Within PET-OMAD-S (machine-learned potential), monoclinic AuBiTe [C2/c] (remark: doubtful: it relaxed to a cell whose proportions differ from the given one's by over 8%) is found to have an average volume per atom of 27 Å3/atom.

rhombohedral Y₃Sc₃Al₂N₈ [R3m] was studied in GGA-PBEsol, where its average volume per atom equals 12 Å3/atom.

orthorhombic HfZrCo₂Zn₂ [Amm2] (+4.5% shear strain between [010] and [100]) was studied in GGA-PBEsol, where its calculated VBM–CBM gap equals 0.0 eV.

tetragonal CO₂ [P4₂/mnm] (at 0.5 GPa) was studied in HSE06+D3 (remark: doubtful: two programs disagree under rVV10), where its average volume per atom equals 14 Å3/atom. As measured, CO2 (Pa-3) at ambient pressure has a volume of 14.82 Å³/atom (150 K, diffraction).

orthorhombic InAl₃P₄ [Amm2] (+2% biaxial strain in the (100) plane) was studied in GGA-PBEsol (remark: doubtful), where its static dielectric constant ε_0 equals 12.

Within r2SCAN+rVV10, orthorhombic NiPd₄In [Cmmm] is found to have a net spin moment of 0.2 μB/atom.

Cu2Sb-type MnAlGe (-2.25% biaxial strain in the (001) plane, other dimensions held) was studied in HISS, where its net spin moment equals 1.1 μB/atom. Experimentally, unstrained MnAlGe (Cu2Sb type, P4/nmm) has a saturation moment per atom of 0.567 μB.

rhombohedral MgZn₆Te₇ [R3m] (+1.5% biaxial strain in the (11-20) plane) was studied in r²SCAN, where its average volume per atom equals 30 Å3/atom.

rhombohedral Cd₆BeTe₇ [R3m] was studied in MACE-MPA-0 (machine-learned potential), where its softest optical mode frequency at q = 0 (negative if unstable) equals 15.71 cm-1.

trigonal Cs₂LiRhF₆ [P3̄m1] (+1% uniaxial strain along [11-20]) was studied in PET-MAD-S 1.6 (machine-learned potential), where its average volume per atom equals 17 Å3/atom.

tetragonal Li₃VO₄ [I4̄2m] was studied in DD-r2SCANH, where its calculated VBM–CBM gap equals 7.3 eV. As measured, Li3VO4 (Pmn21) has an optical gap of 3.87 eV (single crystal, UV-visible transmission edge).

Within r²SCAN, tetragonal Ge₇Si [P4̄m2] is found to have a unit cell dimension a of 3.992 angstrom, a c of 11.24 angstrom, a crystal density of 4.971 g/cc, a mean nearest-neighbour distance of 2.436 angstrom, a shortest Si nearest-neighbour distance of 2.415 angstrom and a longest Si bond length in the first coordination shell of 2.415 angstrom.

Within PET-OMAD-S (machine-learned potential), CaTiIrAl [P4222] is found to have a bulk modulus K of 113 GPa.

Within rVV10, C6H12O6Re2S2 [P-1] (at 2 GPa) (remark: doubtful) is found to have a hole effective mass (harmonic mean over directions) of 5.487 m0.

Within MACE-MPA-0 (machine-learned potential), monoclinic RuWMoO₈ [Cm] (+1.5% biaxial strain in the (100) plane, other dimensions held) is found to have a total energy per atom referenced to zero strain of 8.181 meV/atom and an average of the two in-plane principal stresses (tension taken as positive) of 5.966 GPa.

Within HSE, cubic TaNi [Pm3̄m] is found to have an electronic DOS in a window of about ±0.2 eV centered on the Fermi energy of 0.736 states/eV per atom and a mean Fermi speed of 5.583 10⁵ m/s.

Within PET-OMAD-S (machine-learned potential), orthorhombic In₆P₄SbAs [C222] is found to have a formation energy from the elements of -0.2 eV per atom.

orthorhombic BeCd₄Se₃Te₂ [Imm2] (on the lattice of BeZn4Se3Te2) was studied in GGA-PBEsol, where its hole effective mass (harmonic mean over directions) equals 0.207 m0.

Within revTPSS, trigonal NaCrS₂ [P3̄m1] (on the lattice of NaRhS2) is found to have a net spin moment of 0.7 μB/atom.

Within r2SCAN+rVV10, trigonal TaSi₂C₃ [P3m1] is found to have an electronic DOS in a window of about ±0.2 eV centered on the Fermi energy of 0.430 states/eV per atom.

tetragonal CdCrRh₄Ga₂ [P4/mmm] was studied in GGA-PBEsol, where its net spin moment equals 0.0 μB/atom.

Within DFT-LDA, rhombohedral MgLaPd₂ [R3̄m] is found to have a R at 589 nm of 45.15 %, a real refractive index (589 nm) of 2.370, an absorption index k at 589 nm of 2.435, a real refractive index (193 nm) of 0.988 and an absorption index k at 193 nm of 1.630.

Within DFT-LDA, L12 TiPd3 [Pm-3m] (-1.2% biaxial strain in the (111) plane) is found to have a total energy per atom referenced to zero strain of 6.022 meV/atom and an average of the two in-plane principal stresses (tension taken as positive) of -5.880 GPa.

Within HSE, trigonal RhSn₄ [P3₁21] (at 1 GPa) is found to have a calculated VBM–CBM gap of 0.0 eV.

Within SevenNet-0 (machine-learned potential), Zr5Ni3 [P4/mmm] is found to have a c44 of 17.66 GPa, a polycrystalline Poisson's ratio ν (Hill average) of 0.427, a polycrystalline longitudinal sound velocity of 4.371 km/s, a polycrystalline transverse sound velocity of 1.563 km/s and an elastic-constant Debye temperature T_D of 200.8 K.

rhombohedral Cs₅CuAs₂ [R3̄m] was studied in GGA-PBEsol, where its hole effective mass (harmonic mean over directions) equals 0.705 m0.

hexagonal Pd₂Si (-1% biaxial strain in the (10-10) plane) was studied in r2SCAN+rVV10, where its electronic DOS in a window of about ±0.2 eV centered on the Fermi energy equals 0.194 states/eV per atom, its total energy per atom referenced to zero strain equals 1.539 meV/atom and its average of the two in-plane principal stresses (tension taken as positive) equals -1.876 GPa.

Within GGA-PBEsol, tetragonal Sr₂ErPt₄Si₃ [P4̄m2] is found to have a crystal density of 10.26 g/cc, a mean nearest-neighbour distance of 2.642 angstrom, a unit cell dimension a of 4.298 angstrom, a c of 10.57 angstrom and an average Si-site bond length (first coordination sphere) of 2.645 angstrom.

Within vdW-DF-C09, hexagonal MnI₃ [P6₃/mcm] is found to have a max. atomic spin moment m_s of 3.717 μB.

Within TM, In2Al3N5 [C2/m] (-1% biaxial strain in the (001) plane) is found to have a hole effective mass (harmonic mean over directions) of 0.597 m0.

tetragonal FrCsPtH₂ [I4mm] was studied in GGA-PBEsol, where its calculated VBM–CBM gap equals 1.3 eV.

Within HSE06+D3, monoclinic C₇H₆Cl₄N₂O₂ [Cc] (at 8 GPa) (remark: doubtful: two programs disagree under rVV10) is found to have a hole effective mass (harmonic mean over directions) of 4.415 m0.